Computed values

RhCo (space group No. 166) by DFT (LDA) (remark: doubtful) => mean atomic volume 12 Å³ per atom
Ge2SbScS5 (space group No. 156) by vdW-DF-C09 => mean atomic volume 21 Å³ per atom
Ba3Cd2As4 (space group C2/m) by PET-MAD-S 1.6+D3(BJ) (machine-learned potential) => mean atomic volume 29 Å³ per atom [measured: volume 29.56 Å³/atom (296 K, diffraction)]
Cr3Si-type Nb3Sb, -1% [110] uniaxial strain by PET-MAD-S 1.6 (machine-learned potential) => mean atomic volume 18 Å³ per atom [measured: unstrained Nb3Sb (Pm-3n): volume 18.24 Å³/atom (diffraction)]
Ni5Cu3Al4 (space group No. 156), at 15 GPa by MACE-MPA-0 (machine-learned potential) => mean atomic volume 11 Å³ per atom
SnMgO2 (space group No. 129) by rev-vdW-DF2 => mean atomic volume 15 Å³ per atom
In2NSb (space group No. 156) by DFT (LDA) => mean atomic volume 23 Å³ per atom
ordered Sn0.5Si0.5O2 (space group No. 69), at 6 GPa by rigid-ion Morse (force field) => mean atomic volume 22 Å³ per atom
ordered Hf0.5Ti0.5Mo (space group No. 10), at 4.5 GPa by DFT-PBE => mean atomic volume 17 Å³ per atom
PrAu2Cd (space group Fm-3m) by DFT-PBEsol (remark: not the ground state) => mean atomic volume 21 Å³ per atom
Ga4PBi2Sb (space group No. 121), +4.5% [001] uniaxial strain by r2SCAN+rVV10 => mean atomic volume 28 Å³ per atom
V3Sb2 (space group No. 166) by DFT-PBEsol => mean atomic volume 18 Å³ per atom
Li2CaSi (space group No. 221) by MACE-MPA-0 (machine-learned potential) => mean atomic volume 20 Å³ per atom
Ag2In2Sn (space group Cm), -1% biaxial strain in the (100) plane by DFT-PBE => mean atomic volume 23 Å³ per atom
SnGe2STe2 (space group No. 8), +1% [010] uniaxial strain by MACE-MPA-0 (machine-learned potential) => mean atomic volume 28 Å³ per atom
scandium orthoniobate (space group No. 115), at 6 GPa by DFT (LDA) => mean atomic volume 10 Å³ per atom